First-principles data

* ordered InTe0.5Se0.25S0.25 (P3m1), under biaxial strain of -3% in the (0001) plane, other dimensions fixed: HSE06@PBE calculated band gap 0.9 eV
* SrTiO3 (P6_3/mmc), under uniaxial strain of +2% in the [1-100] direction, other dimensions fixed: r2SCAN calculated smallest direct gap 2.224 eV; vs experiment: unstrained SrTiO3 (Pm-3m): smallest direct gap = 3.85 eV (spectroscopic ellipsometry at room temperature)
* B19 WIr (Pmma): SevenNet-l3i5 (machine-learned potential) volume 15 Å³/atom; vs experiment: volume = 14.78 Å³/atom (diffraction)
* TaNbCN (P3m1): PBE density 11.07 g/cm³, mean distance to the nearest neighbour 2.246 Å
* CaZrNP (R3m): PET-OMAD-S (machine-learned potential) (remark: without LO-TO splitting) top optical phonon 445 cm-1
* GeBiSb3Te7 (P3m1): PBE (remark: doubtful: the gap is so narrow that the bands may be inverted) mean electron mass 0.11 m_e
* ordered CuIn0.5Al0.5O2 (P-3m1), at p = 1.5 GPa: PBE volume 12 Å³/atom
* Au2CdSnO4 (P4mm): LDA+U density of states within about 0.2 eV of the Fermi level 0.257 states/eV per atom
* ordered Cd0.4Zn0.6S (R3m), +3.6% equibiaxial strain in (0001): Stillinger-Weber (force field) energy relative to the unstrained cell 26.18 meV/atom, mean in-plane stress, positive in tension 5.055 GPa
* Mg2SiO4 (Fd-3m), +2% uniaxial strain along [001]: PBE+D3(BJ) energy relative to the unstrained cell 3.108 meV/atom, uniaxial stress, positive in tension 5.137 GPa
* ordered Ba0.5Sr0.5Zr0.5Hf0.5O3 (F-43m): SevenNet-l3i5 (machine-learned potential) volume 15 Å³/atom
* MnN (I-4m2), +1.5% biaxial strain in the (001) plane: LAK density of states within about 0.4 eV of the Fermi level 0.631 states/eV per atom, largest spin moment on one atom 2.903 μB; vs experiment: unstrained MnN (theta-MnN, tetragonally distorted NaCl type, I4/mmm): ordered moment = 3.3 μB (for Mn, 300 K, neutron powder diffraction)